Simulation summary

Zn2VSe4 (I-4) was studied in SCAN, where its N(E) within ~0.4 eV of EF equals 0.269 states/eV per atom, its spin polarization near the Fermi level equals 99.45 % and its largest atomic spin magnetic moment equals 1.245 Bohr magnetons.
Ge1 Mg2 O6 Si1 (C2/m) (1/1 superlattice) was studied in rigid-ion Morse (force field), where its elastic Debye temperature θD equals 641.8 K.
Within PBEsol+U, half-Heusler TmPtSb (remark: doubtful: the run may have ended in a false, metastable or unconverged electronic or spin state) is found to have a magnetic moment per atom of 0.58 Bohr magnetons per atom.
B1 C1 Ru2 (P6̄m2) (1/1 superlattice) was studied in MACE-MPA-0 (machine-learned potential), where its bulk modulus K equals 395 GPa.
ω-Mo was studied in r2SCAN, where its D_calc equals 9.967 g/cm3, its avg. NN distance rNN equals 2.541 Å, its cell parameter a equals 4.668 Å, its cell length c equals 2.541 Å and its mean interatomic distance between molybdenum and its 11 nearest neighbouring atoms equals 2.848 Å. Experiment gives Mo (cubic, Im-3m) a density of 10.2 g/cm³.
Within PBEsol, PtInSi (P4/nmm) is found to have an E_form of -0.51 eV/atom.
Within PBEsol+D3(BJ), wurtzite CdS is found to have a c44 of 13.95 GPa, a Poisson's ratio (Voigt–Reuss–Hill average) of 0.389, a polycrystalline longitudinal sound velocity of 4.206 km/s, a polycrystalline transverse sound velocity of 1.793 km/s and an elastic Debye temperature θD of 209.4 K. As measured, CdS (P63mc) has a C44 of 15.3 GPa (greenockite, single crystal, 298 K, constant electric field), a Poisson's ratio of 0.38 (hexagonal, 293 K, polycrystal average from single-crystal data), a longitudinal speed of sound of 4500 m/s, or 4.5 km/s (hexagonal, point group 6mm, single crystal, extensional mode), a transverse speed of sound of 1.79 km/s and a Debye temperature of 210 K (300 K).
Within PBEsol, In1 Pd3 (Pm3̄m) is found to have a N(E) within ~0.4 eV of EF of 0.768 states/eV per atom.
ordered InTe₀.₅Se₀.₅ (R3m) was studied in r2SCAN, where its N(E) within ~0.4 eV of EF equals 0.225 states/eV per atom.
Within PBEsol, CoPt3Al2 (Cm) is found to have a N(E) within ~0.4 eV of EF of 0.634 states/eV per atom, a spin polarization near the Fermi level of -24.96 % and a largest atomic spin magnetic moment of 0.952 Bohr magnetons.
Within PET-OMat-S (machine-learned potential), In1 Se2 Sm1 (R3̄m) is found to have a bulk modulus K of 36 GPa.
TaSeS (R-3m) (4 + 4 superlattice) was studied in LDA, where its N(E) within ~0.4 eV of EF equals 0.494 states/eV per atom.
Within PET-MAD-S 1.6 (machine-learned potential), Al2 Ru3 W1 (Cmmm) is found to have a G_Hill of 117.6 GPa, a Young's modulus (Voigt–Reuss–Hill average) of 298.9 GPa, a highest Gamma-point phonon wavenumber of the calculated cell of 332.5 cm⁻¹, a Poisson's ratio (Voigt–Reuss–Hill average) of 0.271, a polycrystalline longitudinal sound velocity of 5.887 km/s and a polycrystalline transverse sound velocity of 3.300 km/s.
Within SCAN+rVV10, Hf3 N1 (R3̄c) is found to have a N(E) within ~0.4 eV of EF of 0.629 states/eV per atom.
LaYOs4 (Pmma) (2 + 2 superlattice) was studied in r2SCAN, where its bulk modulus K equals 197 GPa.
Within PBEsol, Ga1 In1 Pt2 Si2 (P4̄m2) (1/1 superlattice) is found to have a N(E) within ~0.4 eV of EF of 0.334 states/eV per atom.
Within SG4, Zn2Hg4TeSSe4 (Cm) (1 + 1 superlattice) is found to have a volume of 26.8 Å³ per atom.
cubic inverse perovskite Sr₃SiO was studied in HSE06 (remark: doubtful: the gap is so narrow that the bands may be inverted), where its directional harmonic mean hole mass ⟨1/mh*⟩⁻¹ equals 0.072 m_0.
Within OFR2, ordered Mo₃Mg₀.₅Cd₀.₅ (Pm3̄) (1/1 superlattice) (remark: doubtful: the average over energy may be far from the value at the Fermi level itself, and can even change the other way) is found to have a N(E) within ~0.4 eV of EF of 0.588 states/eV per atom.
Ge1 S2 (I4̄2d) was studied in optB88-vdW (remark: doubtful: it relaxed to a cell whose proportions differ from the given one's by over 8%), where its volume equals 23.8 Å³ per atom. Experimentally, it has a volume of 22.88 Å³/atom (diffraction).
Within r2SCAN, ordered Al₀.₅Ga₀.₅N (R3m) (1/1 superlattice) is found to have a bulk modulus K of 205 GPa.
Bi1 Ge1 P1 Sn1 Zn1 (P1) was studied in PET-MAD-S 1.6 (machine-learned potential), where its G_Hill equals 19.94 GPa, its Young's modulus (Voigt–Reuss–Hill average) equals 52.78 GPa, its highest Gamma-point phonon wavenumber of the calculated cell equals 310.3 cm⁻¹, its Poisson's ratio (Voigt–Reuss–Hill average) equals 0.324, its polycrystalline longitudinal sound velocity equals 3.402 km/s and its polycrystalline transverse sound velocity equals 1.736 km/s.
Ir1 Mo1 Pt5 W1 (Amm2) (1/1 superlattice) was studied in PET-OMat-S (machine-learned potential), where its G_Hill equals 98.30 GPa, its Young's modulus (Voigt–Reuss–Hill average) equals 263.2 GPa, its highest Gamma-point phonon wavenumber of the calculated cell equals 183.1 cm⁻¹, its Poisson's ratio (Voigt–Reuss–Hill average) equals 0.339, its polycrystalline longitudinal sound velocity equals 4.548 km/s and its polycrystalline transverse sound velocity equals 2.246 km/s.
Within r²SCAN+rVV10, a 2D slab of Cl2 Fe1 (bilayer, 180° twist, Cl on top of Cl) is found to have a N(E) within ~0.2 eV of EF of 0.716 states/eV per atom, a spin polarization near the Fermi level of -100 %, a largest atomic spin magnetic moment of 3.610 Bohr magnetons and a binding energy per unit area between the two layers of 0.140 J m-2.
Fe1 Ir1 Ti2 (Fm3̄m) was studied in WC, where its E_form equals -0.67 eV/atom.
Sr2Ag2Bi2Se3S3 (Pm) (1 + 1 superlattice) was studied in LDA (remark: doubtful: it includes the strain energy of another functional's geometry), where its E_form equals -0.95 eV/atom.
Within PBEsol, B1 C1 Mn4 (P4/mcc) (1/1 superlattice) is found to have a volume of 8.4 Å³ per atom.
Al4 As1 Au3 Ba2 (P4̄m2) was studied in PET-OMat-S (machine-learned potential), where its E_form equals -0.60 eV/atom.
Within MACE-MPA-0 (machine-learned potential), Mn3Co (P-6m2) is found to have a c44 of 66.81 GPa, a Poisson's ratio (Voigt–Reuss–Hill average) of 0.315, a polycrystalline longitudinal sound velocity of 6.085 km/s, a polycrystalline transverse sound velocity of 3.162 km/s and an elastic Debye temperature θD of 477.4 K.
Mg1 N2 Si1 (Cm) was studied in HSE06, where its volume equals 10.6 Å³ per atom.
Al1 In1 Sn3 Sr2 (Cm) (1/1 superlattice) was studied in SevenNet-l3i5 (machine-learned potential), where its volume equals 30.8 Å³ per atom.
Ge1 Si1 W1 Zr2 (P2/m) (4/4 superlattice) was studied in r2SCAN, where its volume equals 17.4 Å³ per atom.